Simulation summary

When Pd3AgCu2Sn2 (Pm) is calculated with DFT-PBE, the unit cell dimension a is 5.020 Å, the b lattice parameter is 4.557 Å, the c-axis length is 5.721 Å, the mass per unit volume is 10.04 g/cm^3, the average nearest-neighbor distance is 2.746 Å and the β angle of the conventional unit cell is 90.03 °.
We ran DFT-PBEsol on TiTaCo6 (P4/mmm) and found that its unit cell dimension a is 3.570 Å, its c-axis length is 7.114 Å, its mass per unit volume is 10.67 g/cm^3, its average nearest-neighbor distance is 2.505 Å, its d_min(Ta–first shell) is 2.524 Å and its first-shell Ta bond distance (max.) is 2.541 Å.
We ran r2SCAN+D3(BJ) on PHF2 (P212121) (at 1.5 GPa) and found that its unit cell dimension a is 4.131 Å, its b lattice parameter is 5.927 Å, its c-axis length is 7.313 Å, its mass per unit volume is 2.596 g/cm^3, its average nearest-neighbor distance is 1.505 Å and its d_min(H–first shell) is 1.403 Å.
When PbSnO3 (phase not stated) is measured, the density is 8.1 g/cm³. When PbSnO3 (lead metastannate) (Amm2) is calculated with DFT-PBE, the unit cell dimension a is 4.119 Å, the b lattice parameter is 5.851 Å, the c-axis length is 5.910 Å, the mass per unit volume is 8.718 g/cm^3, the average nearest-neighbor distance is 2.121 Å and the d_min(Pb–first shell) is 2.408 Å.
When BaPbHf2O6 (P4/mmm) (+0.8% biaxial strain in the (001) plane) is calculated with DFT-PBEsol, the unit cell dimension a is 4.165 Å, the c-axis length is 8.226 Å, the mass per unit volume is 9.281 g/cm^3, the average nearest-neighbor distance is 2.237 Å, the d_min(O–first shell) is 2.034 Å and the first-shell O bond distance (max.) is 2.082 Å.
Experimentally, PbBi2S2Te2 (R-3m) has a = 4.23, c = 39.83 Å (21-layer polytype). Experimentally, PbBi2S2Te2 (aleksite, P-3m1) has a density of 7.59 g/cm³ (calculated from X-ray cell). When PbBi2S2Te2 (R-3m) is calculated with rVV10, the unit cell dimension a is 4.317 Å, the c-axis length is 40.67 Å, the mass per unit volume is 7.167 g/cm^3 and the average nearest-neighbor distance is 3.049 Å.
As measured, C (diamond, Fd-3m) at ambient pressure has a = 3.567 Å (natural diamond) and a density of 3.52 g/cm³ (CVD). When C (Fd-3m) (at 9 GPa) is calculated with DFT-r2SCAN, the unit cell dimension a is 3.540 Å, the mass per unit volume is 3.595 g/cm^3, the average nearest-neighbor distance is 1.533 Å, the d_min(C–first shell) is 1.533 Å, the first-shell C bond distance (max.) is 1.533 Å and the (V − V_0)/V_0 is -1.913 %.
When SnTiO2Se (Pmm2) (at 15 GPa) is calculated with DFT-PBEsol, the unit cell dimension a is 3.846 Å, the b lattice parameter is 4.759 Å, the c-axis length is 3.859 Å, the mass per unit volume is 6.525 g/cm^3, the average nearest-neighbor distance is 2.142 Å and the d_min(Se–first shell) is 2.454 Å.
We ran DFT-PBE on Mg2Cd4ZnHgTe8 (Imm2) (+1% biaxial strain in the (001) plane) and found that its unit cell dimension a is 9.342 Å, its b lattice parameter is 9.348 Å, its c-axis length is 12.90 Å, its mass per unit volume is 5.263 g/cm^3, its average nearest-neighbor distance is 2.799 Å and its d_min(Te–first shell) is 2.725 Å.
In the lab, PbSnS2 (teallite, Pnma) shows a density of 6.4 g/cm³. We ran DFT-PBEsol on PbSnS2 (R-3m) and found that its unit cell dimension a is 4.113 Å, its c-axis length is 20.17 Å, its mass per unit volume is 6.576 g/cm^3 and its average nearest-neighbor distance is 2.892 Å.
We ran DFT-PBEsol on Na3Ag3P2 (Pmmm) and found that its unit cell dimension a is 4.809 Å, its b lattice parameter is 5.010 Å, its c-axis length is 8.148 Å, its mass per unit volume is 3.845 g/cm^3 and its average nearest-neighbor distance is 2.598 Å.
When MgHgZn2S4 (P3m1) (-1.2% biaxial strain in the (0001) plane) is calculated with DFT-PBE, the unit cell dimension a is 3.934 Å, the c-axis length is 13.23 Å, the mass per unit volume is 4.532 g/cm^3, the average nearest-neighbor distance is 2.395 Å, the d_min(Hg–first shell) is 2.541 Å and the first-shell Hg bond distance (max.) is 2.550 Å.
When MgTi2O5 (Cmcm) is measured, a = 3.739, b = 9.719, c = 10.016 Å (powder XRD, on the paper's own axes). When unstrained MgTi2O5 (Cmcm) is measured, the density is 3.66 g/cm³. When karrooite (MgTi2O5) (Cmcm) (+1% biaxial strain in the (001) plane) is calculated with DFT-PBE, the unit cell dimension a is 3.791 Å, the b lattice parameter is 9.913 Å, the c-axis length is 10.05 Å, the mass per unit volume is 3.519 g/cm^3, the average nearest-neighbor distance is 1.910 Å and the d_min(Mg–first shell) is 2.035 Å.
We ran DFT-PBEsol on Au7Zn (P2/m) and found that its unit cell dimension a is 4.922 Å, its b lattice parameter is 2.920 Å, its c-axis length is 9.460 Å, its mass per unit volume is 17.99 g/cm^3, its average nearest-neighbor distance is 2.801 Å and its β angle of the conventional unit cell is 101.3 °.
In experiments on unstrained Ta2O5 (phase not stated), the density is 8.2 g/cm³ (given as specific gravity). When Ta2O5 (ditantalum pentoxide) (Cmmm) (-3.6% biaxial strain in the (001) plane) is calculated with DFT-PBEsol, the unit cell dimension a is 3.707 Å, the b lattice parameter is 12.55 Å, the c-axis length is 3.881 Å, the mass per unit volume is 8.129 g/cm^3, the average nearest-neighbor distance is 1.890 Å and the d_min(Ta–first shell) is 1.839 Å.
We ran DFT-PBE on Ni4Ga2AlB2 (P4/mmm) and found that its unit cell dimension a is 8.285 Å and its c-axis length is 2.828 Å.
Experimentally, Tl2SiF6 (Fm-3m) has a = 8.475 Å (single crystal, 100 K, single-crystal X-ray diffraction) and a density of 5.72 g/cm³. When Tl2SiF6 (Fm-3m) is calculated with DFT-PBEsol, the unit cell dimension a is 8.410 Å, the mass per unit volume is 6.151 g/cm^3, the average nearest-neighbor distance is 1.993 Å, the d_min(F–first shell) is 1.705 Å and the first-shell F bond distance (max.) is 1.705 Å.
When TiMoN2 (P3m1) is calculated with DFT-PBE, the unit cell dimension a is 3.092 Å, the c-axis length is 5.791 Å, the mass per unit volume is 5.949 g/cm^3 and the average nearest-neighbor distance is 1.949 Å.
When HgCdSeTe (Pmm2) is calculated with DFT-PBE, the unit cell dimension a is 4.547 Å, the b lattice parameter is 4.558 Å, the c-axis length is 6.406 Å, the mass per unit volume is 6.498 g/cm^3 and the average nearest-neighbor distance is 2.750 Å.
When Ir2Pt2GeSi3 (Pm) (+2% biaxial strain in the (001) plane) is calculated with DFT-r2SCAN, the unit cell dimension a is 5.605 Å, the b lattice parameter is 3.646 Å, the c-axis length is 6.010 Å, the mass per unit volume is 12.60 g/cm^3, the average nearest-neighbor distance is 2.415 Å and the d_min(Ir–first shell) is 2.393 Å.
When CuPt-ordered In2PAs is calculated with DFT-PBEsol, the unit cell dimension a is 4.231 Å, the c-axis length is 20.74 Å, the mass per unit volume is 5.199 g/cm^3, the average nearest-neighbor distance is 2.570 Å, the d_min(P–first shell) is 2.549 Å and the first-shell P bond distance (max.) is 2.573 Å.
When Au2NaClBr2 (P3m1) (at 0.5 GPa) is calculated with DFT-PBE, the unit cell dimension a is 4.199 Å, the c-axis length is 9.469 Å, the mass per unit volume is 7.032 g/cm^3, the average nearest-neighbor distance is 2.812 Å, the d_min(Au–first shell) is 2.806 Å and the first-shell Au bond distance (max.) is 2.943 Å.
Experiment gives NiMnSb (F-43m) a = 5.904 Å (half-Heusler) and a density of 7530 kg/m³ (C1_b half-Heusler). We ran DFT-PBEsol on half-Heusler NiMnSb (F-43m) and found that its unit cell dimension a is 5.816 Å, its mass per unit volume is 7.948 g/cm^3, its average nearest-neighbor distance is 2.518 Å, its d_min(Mn–first shell) is 2.518 Å and its first-shell Mn bond distance (max.) is 2.518 Å.
We ran DFT-r2SCAN on InAl2BN4 (Cm) (at 6 GPa) and found that its unit cell dimension a is 10.96 Å, its b lattice parameter is 2.874 Å, its c-axis length is 4.764 Å, its mass per unit volume is 5.217 g/cm^3, its average nearest-neighbor distance is 1.761 Å and its avg. NN distance at the In site (3 neighbors) is 2.187 Å.